Formula; Symmetry; Theory; Remark; Result; experimental value
Cr2ScB4; Immm; r²SCAN; -; "maximum atomic magnetic moment μ_max 2.10 μB; magnetization 0.00 T; magnitude of the spin polarization at the Fermi level 0.0 %; magnetic energy difference ΔE = E_other − E_FM (lowest-energy other order) -99 meV per magnetic atom"; -
ReTiSr2O6; I4/m; r2SCAN+U; -; "maximum atomic magnetic moment μ_max 1.21 μB; magnetization 0.00 T; magnitude of the spin polarization at the Fermi level 0.0 %; magnetic energy difference ΔE = E_other − E_FM (lowest-energy other order) -173.6 meV per magnetic atom"; -
Mo4Al17S32; Cmm2; r²SCAN; the magnetic order is undecided; "maximum atomic magnetic moment μ_max 0.19 μB; magnetization 0.01 T"; -
Fe2SiO4F; C2/c; r2SCAN+U; -; "maximum atomic magnetic moment μ_max 3.91 μB; magnetization 0.00 T; magnetic energy difference ΔE = E_other − E_FM (lowest-energy other order) -17 meV per magnetic atom"; -
copper bismuth oxide; C2/c; r²SCAN; -; "maximum atomic magnetic moment μ_max 0.62 μB; magnetization 0.00 T; magnetic energy difference ΔE = E_other − E_FM (lowest-energy other order) -13 meV per magnetic atom"; Bi2CuO4 (P4/ncc): ordered moment 0.85 μB (for Cu, by neutron diffraction)
HfNi5; F-43m; r²SCAN; -; "maximum atomic magnetic moment μ_max 0.65 μB; magnetization 0.24 T; magnitude of the spin polarization at the Fermi level 61 %; magnetic energy difference ΔE = E_other − E_FM (lowest-energy other order) 44 meV per magnetic atom"; -
CsCuO3H3; Cmcm; r²SCAN; -; "maximum atomic magnetic moment μ_max 0.65 μB; magnetization 0.00 T; magnetic energy difference ΔE = E_other − E_FM (lowest-energy other order) -35 meV per magnetic atom"; -
MnBeO3; R-3c; PBE; -; "maximum atomic magnetic moment μ_max 2.28 μB; magnetization 0.00 T; magnetic energy difference ΔE = E_other − E_FM (lowest-energy other order) -98 meV per magnetic atom"; -
Li2GdAu4; I4/mmm; PBEsol; -; "maximum atomic magnetic moment μ_max 6.97 μB; magnetization 0.67 T; magnitude of the spin polarization at the Fermi level 1 %; magnetic energy difference ΔE = E_other − E_FM (lowest-energy other order) 7 meV per magnetic atom"; -
Mn4CsAs3; P6_3/mmc; r2SCAN+rVV10; -; "maximum atomic magnetic moment μ_max 4.10 μB; magnetization 0.00 T; magnetic energy difference ΔE = E_other − E_FM (lowest-energy other order) -304 meV per magnetic atom"; -
LiNi3H4; Pm-3m; r²SCAN; the magnetic order is undecided; "maximum atomic magnetic moment μ_max 0.05 μB; magnetization 0.04 T; magnitude of the spin polarization at the Fermi level 4 %; magnetic energy difference ΔE = E_other − E_FM (lowest-energy other order) 0.0 meV per magnetic atom"; -
LiCuNiF6; R3; r2SCAN+U; -; "maximum atomic magnetic moment μ_max 1.65 μB; magnetization 0.00 T; magnetic energy difference ΔE = E_other − E_FM (lowest-energy other order) -115 meV per magnetic atom"; -